formula	symmetry	theory	calculated E_gap [eV]	experiment
CaSiAs2	I-42d	HSE	1.54	-
CdCaP₂S₆	C2	DD-r²SCANH with spin-orbit coupling	4.28	-
V₆Nb₂Al₆NiMgO₃₂	R3	r²SCAN+rVV10	1.31	-
Be₃Ru	P6₃/mmc	r²SCAN	0.00	-
Al₄Ir₂Mn	R3̄m	HSE	0.00	-
PtCd₄O₆	R3̄c	HSE	1.47	-
GaMnN₂	P4̄m2	r²SCAN	0.00	-
Hf₁₁NiO₂₄	P2	r²SCAN	1.44	-
Al₃Ag₅Se₆I₂	I4̄3m	HSE	2.01	-
Zr₂CN	I4₁/amd	r²SCAN	0.00	-
CdK₂O₂	Pbcn	HSE	2.79	-
Ba₃Si₂O₅Br₄	P42₁2	HSE	5.52	-
HgNb7S16	P2/c	HSE	0.00	-
TeO3	Pnma	HSE	2.92	TeO3 (VF3-type rhombohedral (phase I, beta-TeO3), R-3c): band gap = 3.25 eV (powder)
ordered SnSe₀.₇₅S₀.₂₅	R3̄m	HSE	0.41	SnSe0.75S0.25 (alloy, Pnma): band gap = 0.99 eV (77 K)
monoclinic copper germanium sulphide	-	HSE	1.24	band gap = 1.59 eV (exciton photoluminescence)
wurtzite carborundum	-	r²SCANh	3.23	band gap = 3.33 eV (2H, indirect)
HfIn₂Te₄	P3̄m1	QSGW	0.76	-
strontium calcium orthosilicate	P2₁/c	HSE	6.35	-
zinc monouranate	Cmmm	r²SCANh	3.11	-
ordered Hf₀.₅Zr₀.₅Ni	Pmc2₁	r²SCAN	0.00	-
Li7CuGa8Te16	P-4	r²SCAN	1.58	-
MgCdS2	Pna21	HSE	3.37	-
HfY₂CaSe₆	C2/m	an optimally tuned hybrid with spin-orbit coupling	2.73	-
HfGe₂O₆	Pbcn	G0W0 with spin-orbit coupling	5.44	-
Ga₃NiYNa	I4̄m2	r²SCAN	0.00	-
MoAs₂Te₂	P3m1	G0W0 with spin-orbit coupling	0.92	-
UAl₂O₆	P3̄1m	r²SCANh	2.64	-
Cu2Ga2Te3Se	C2	HSE	1.32	-
RuCd₈Ag₁₆Si₇Se₂₄S₈	Cm	HSEsol	1.16	-
La₃O₇	Cm	HSE	1.84	-
omeiite (OsAs₂)	-	r²SCANh	1.28	band gap = 0.9 eV (C18)